C4H4O5N (P-1): theory against experiment

### Volume
| source | value | notes |
|---|---|---|
| r2SCAN+rVV10 | 9.11 Å³/atom | calculated |
| experiment | 9.84 Å³/atom | 293 K, diffraction |